Ga1 Ru1 Y1 [P-6m2, #187] was studied in vdW-DF2, where its electronic density of states near the Fermi level (within about 0.2 eV) equals 0.762 states/eV per atom and its average v_F equals 4.357 10⁵ m/s.
N1 Ni8 [Fm-3m, #225] was studied in HSE06, where its electronic density of states near the Fermi level (within about 0.2 eV) equals 0.375 states/eV per atom, its spin polarisation near the Fermi level equals -59.18 % and its highest spin magnetic moment among all atomic sites equals 0.859 Bohr magnetons.
Within N12, Ag1 Al2 Y1 Zn1 [I4mm, #107] is found to have an electronic density of states near the Fermi level (within about 0.2 eV) of 0.435 states/eV per atom.
Ag2 Ca1 Zr2 [I4/mmm, #139] was studied in LDA, where its electronic density of states near the Fermi level (within about 0.2 eV) equals 1.011 states/eV per atom.
Within HISS, Au1 Ca2 Co3 [R-3m, #166] (-1% biaxial strain parallel to (10-10)) is found to have an electronic density of states near the Fermi level (within about 0.2 eV) of 0.277 states/eV per atom, a spin polarisation near the Fermi level of 6.01 % and a highest spin magnetic moment among all atomic sites of 1.924 Bohr magnetons.
Al1 In1 N1 Sb1 [P3m1, #156] was studied in r²SCAN+SOC (remark: doubtful), where its electronic density of states near the Fermi level (within about 0.2 eV) equals 0.148 states/eV per atom.
Pt1 Sr1 Zn1 [P-6m2, #187] was studied in PBEsol, where its electronic density of states near the Fermi level (within about 0.2 eV) equals 0.383 states/eV per atom, its isotropic shear modulus μ (Hill approximation) equals 24.25 GPa, its E_Hill equals 64.80 GPa, its C11 equals 124.4 GPa, its C12 equals 84.00 GPa and its C13 equals 40.99 GPa.
Within HISS, Ru3 V1 [Pm-3m, #221] is found to have an electronic density of states near the Fermi level (within about 0.2 eV) of 0.798 states/eV per atom, an average v_F of 6.151 10⁵ m/s, an isotropic shear modulus μ (Hill approximation) of 165.2 GPa, an E_Hill of 426.6 GPa, a C11 of 490.2 GPa and a C12 of 265.8 GPa.
Within r2SCAN, Au1 Ge2 Ni1 Y1 [I-4m2, #119] (at the lattice parameters of YCuNiGe2) is found to have an electronic density of states near the Fermi level (within about 0.2 eV) of 0.358 states/eV per atom, an intraband plasma frequency ω_p (isotropic average) of 5.223 eV, a Drude ħω_p (ab-plane component) of 4.633 eV, an unscreened plasma frequency along c of 6.238 eV, a direction-averaged ρλ of 12.83 10⁻¹⁶ Ω m² and a ρλ perpendicular to the c-axis of 15.83 10⁻¹⁶ Ω m².
Ga5 Pd1 Sc3 [P-62m, #189] was studied in HISS+SOC, where its electronic density of states near the Fermi level (within about 0.2 eV) equals 0.181 states/eV per atom.
Within mBEEF, Ti3NiPd2Ge3 [Amm2] (+4.5% uniaxial strain along [100]) is found to have an electronic density of states near the Fermi level (within about 0.2 eV) of 0.557 states/eV per atom, a strain-induced change in total energy of 14.98 meV atom⁻¹ and a σ (uniaxial, tension positive) of 7.072 GPa.
Ag3 La2 Pt4 Zn1 [C222, #21] (-1% biaxial strain parallel to (100)) was studied in r²SCAN+SOC, where its electronic density of states near the Fermi level (within about 0.2 eV) equals 0.364 states/eV per atom, its strain-induced change in total energy equals 2.313 meV atom⁻¹ and its average in-plane stress (tensile positive) equals -1.678 GPa.
Fe1 O1 Sc3 [Pm-3m, #221] was studied in AM05, where its electronic density of states near the Fermi level (within about 0.2 eV) equals 1.213 states/eV per atom, its spin polarisation near the Fermi level equals 16.23 % and its highest spin magnetic moment among all atomic sites equals 2.330 Bohr magnetons.
Within rSCAN, Ag1 Mg1 Ru1 Zr1 [P4mm, #99] (at the lattice parameters of MgZrRuRh) is found to have an electronic density of states near the Fermi level (within about 0.2 eV) of 0.543 states/eV per atom and an average v_F of 3.963 10⁵ m/s.
Within AM05, copper (-2% uniaxial strain parallel to [001]) is found to have an electronic density of states near the Fermi level (within about 0.2 eV) of 0.295 states/eV per atom, an average v_F of 11.00 10⁵ m/s, an intraband plasma frequency ω_p (isotropic average) of 9.145 eV, a Drude ħω_p (ab-plane component) of 9.158 eV, an unscreened plasma frequency along c of 9.119 eV and a direction-averaged ρλ of 6.506 10⁻¹⁶ Ω m². When unstrained Cu (Fm-3m) is measured, the plasma energy is 9.3 eV (bulk), the plasma energy is 8.8 eV (Drude fit to optical data) and the plasma energy is 9 eV (approximate, Drude plasma energy).
Within LDA, YZrF6 [Fm-3m] (+1% uniaxial strain along [110]) is found to have an electronic density of states near the Fermi level (within about 0.2 eV) of 0.878 states/eV per atom.
Within AM05, In2 Ni1 Pd3 [P-3m1, #164] (at the lattice parameters of NiCu3In2) is found to have an electronic density of states near the Fermi level (within about 0.2 eV) of 0.372 states/eV per atom.
Ag1 Mg1 Sr2 [P4/mmm, #123] (at the lattice parameters of Sr2AgZn) was studied in HSE06, where its electronic density of states near the Fermi level (within about 0.2 eV) equals 0.679 states/eV per atom.
Within HSE06, Al4 Sr1 Zn3 [P4/mmm, #123] is found to have an electronic density of states near the Fermi level (within about 0.2 eV) of 0.308 states/eV per atom.
Within SG4, Mo1 Ta1 Ti1 W1 [Cmm2, #35] is found to have an electronic density of states near the Fermi level (within about 0.2 eV) of 1.108 states/eV per atom, an average v_F of 3.753 10⁵ m/s, an intraband plasma frequency ω_p (isotropic average) of 6.416 eV and a direction-averaged ρλ of 6.521 10⁻¹⁶ Ω m².
Within AM05+SOC, Al1 Mn1 Ni1 W1 [F-43m, #216] is found to have an electronic density of states near the Fermi level (within about 0.2 eV) of 1.167 states/eV per atom.
Hf1 Ni1 [P4/nmm, #129] was studied in r2SCAN, where its electronic density of states near the Fermi level (within about 0.2 eV) equals 1.133 states/eV per atom and its average v_F equals 2.055 10⁵ m/s.
Within mBEEF, Ga2 Pd1 Pt1 Zr2 [P-6m2, #187] is found to have an electronic density of states near the Fermi level (within about 0.2 eV) of 0.551 states/eV per atom.
Within SCAN, Ru2 V1 Zn1 [P4/mmm, #123] is found to have an electronic density of states near the Fermi level (within about 0.2 eV) of 0.627 states/eV per atom and an average v_F of 3.777 10⁵ m/s.
Within r2SCAN, LaZnSi [P-6m2] is found to have an electronic density of states near the Fermi level (within about 0.2 eV) of 0.676 states/eV per atom and an average v_F of 3.395 10⁵ m/s.
Within r2SCAN, Hf1 Ir1 Sn1 [F-43m, #216] is found to have an electronic density of states near the Fermi level (within about 0.2 eV) of 1.200 states/eV per atom, an average v_F of 2.848 10⁵ m/s, an isotropic shear modulus μ (Hill approximation) of 49.29 GPa, an E_Hill of 134.2 GPa, a C11 of 237.7 GPa and a C12 of 122.0 GPa.
Co1 In2 Ir3 Zr2 [C222, #21] (+3% biaxial strain parallel to (010)) was studied in mBEEF, where its electronic density of states near the Fermi level (within about 0.2 eV) equals 0.283 states/eV per atom, its spin polarisation near the Fermi level equals 48.33 % and its highest spin magnetic moment among all atomic sites equals 1.609 Bohr magnetons.
Au1 Ga1 [P2_1/m, #11] (at the lattice parameters of AuSn) was studied in MS0, where its electronic density of states near the Fermi level (within about 0.2 eV) equals 0.335 states/eV per atom and its average v_F equals 9.654 10⁵ m/s.
Within HISS, Al2 Ti1 [P6_222, #180] (at the lattice parameters of TiSi2) is found to have an electronic density of states near the Fermi level (within about 0.2 eV) of 0.597 states/eV per atom.
Within r²SCAN+SOC, Hf2 Sn1 [P6_3/mmc, #194] (remark: doubtful) is found to have an electronic density of states near the Fermi level (within about 0.2 eV) of 0.379 states/eV per atom.
Within HSE06, Au1 In2 Pd1 [P-3m1, #164] (under biaxial strain of +3% in the (0001) plane, other dimensions fixed) is found to have an electronic density of states near the Fermi level (within about 0.2 eV) of 0.367 states/eV per atom, an average v_F of 10.36 10⁵ m/s, a strain-induced change in total energy of 20.11 meV atom⁻¹ and an average in-plane stress (tensile positive) of 4.694 GPa.
Within LDA (VWN), molybdenum mononitride [P6_3/mmc, #194] (+0.5% uniaxial strain parallel to [0001]) is found to have an electronic density of states near the Fermi level (within about 0.2 eV) of 0.389 states/eV per atom.